Task: estimate the hybrid DFT (HSE06) result for Ta5Rh4Pt (P4/mmm).
Answer: computed band gap 0.0 eV

Q: What does DFT-LDA give for BiAs₂SbSe₂Te₄ (Pm, no. 6)?
A: The computed band gap is 0.2 eV.

Q: What does HSEsol give for Y₄Ni₃Ga intermetallic (Pmm2, no. 25)?
A: The computed band gap is 0.0 eV.

Task: estimate the hybrid DFT (HSE06) result for Ag₂Al₂SO₃ (C2, no. 5).
Answer: computed band gap 2.2 eV

Q: What does HSE06+D3(BJ) give for a freestanding sheet of AsP (C2/m, no. 12) (thickness 1 layer)?
A: The computed band gap is 2.4 eV.
In experiments on bulk P0.5As0.5 (alloy, Cmce), the band gap is 0.26 eV (absorption edge from polarised infrared reflection).

Task: estimate the GW (G₀W₀@r2SCAN) result for a sheet of RhTeBr (P3m1) (1 layer).
Answer: computed band gap 2.8 eV

Task: estimate the hybrid DFT (HSE06) result for a (100) film of IrCuZnGa (about 10 Å thick, with Ag for the outermost Cu).
Answer: computed band gap 0.0 eV

Task: estimate the DFT-LDA result for a (0001) thin film of titanium bismuth nitride Ti₆Bi₂N (~14 Å thick, indexed on the ordered crystal's axes).
Answer: computed band gap 0.0 eV